Computed values

| Compound | Symmetry | System | experiment | Theory | Remark | Result |
|---|---|---|---|---|---|---|
| PbZrF6 | C2/m | (11-1) surface | - | DFT (r2SCAN) | - | specific surface energy 0.41 J/m^2 |
| TlBSe₃ | Cc | - | - | r2SCAN+rVV10 | - | formation energy -0.29 eV atom⁻¹ |
| ZrTi₂Ga₅ | I4/mmm | - | - | r2SCAN+rVV10 | metallic, and in good metals electrons carry most of the heat | Debye sound velocity 3.76 km/s; maximum speed of sound in any direction 5.91 km/s; minimum sound velocity over all directions 2.96 km/s; characteristic acoustic impedance of the polycrystalline material 39.6 MRayl; Cahill minimum thermal conductivity κ_min at 300 K 0.96 W/m·K |
| Co₇Pt | Fm3̄m | dilute P solute | - | DFT (r2SCAN) | - | phosphorus heat of solution -0.11 eV; phosphorus solution energy E_sol at saturation 1.26 eV; volume change per P solute atom 0.1 Å^3 |
| BaBPO₅ | P3₂21 | - | volume 12.75 Å³/atom (diffraction) | hybrid DFT (HSE06) | - | volume per atom 12.9 Å³ per atom |
| Zn₄V₂O₉ | P2₁ | - | - | r2SCAN+U | - | shear elastic modulus 36 GPa; elastic modulus 98 GPa |
| Mg₂C₃ | C2/m | Cu interstitial defect (Cuᵢ) | - | DFT (r2SCAN) | may include the filling of a band | single-atom copper binding energy in the host -4.21 eV |
| NaCu7Zn16Al8S32 | I-42m | - | - | B3LYP | - | D_calc 3.52 g/cc; decomposition energy ΔE_d (compound minus competing phases) 8 meV atom⁻¹ |
| In₂GeSe₄ | C2/m | neutral Se vacancy defect (VSe), selenium-rich environment | - | r2SCAN+rVV10 | - | formation energy E_f 1.64 eV |
| TiNb₂C₃ | Immm | - | - | DFT (r2SCAN) | - | shear elastic modulus 215 GPa; elastic modulus 519 GPa |
| rock-salt MgS | Fm3̄m | - | - | RPA on RPBE's orbitals, for r2SCAN+rVV10's lowest face | - | RPA surface energy 0.58 J/m^2 |
| NaLiW4O12 | Amm2 | - | - | DFT (r2SCAN) | - | formation energy -2.33 eV atom⁻¹ |
| YZn₃Ga | I4mm | - | - | r2SCAN+rVV10 | - | bulk modulus B 90 GPa |
| HfTaAlC | P6̄m2 | - | - | DFT (r2SCAN) | - | D_calc 10.85 g/cc; decomposition energy ΔE_d (compound minus competing phases) 33 meV atom⁻¹; cohesive energy per atom 7.07 eV atom⁻¹; density of states at the Fermi energy 0.33 per eV per atom |
| YMoN₃ | C2/c | - | - | DFT (r2SCAN) | - | bulk modulus B 60 GPa |
| ZnGaAsS | R3m | - | - | DD-RSH-CAM with spin-orbit coupling | - | computed band gap 2.08 eV |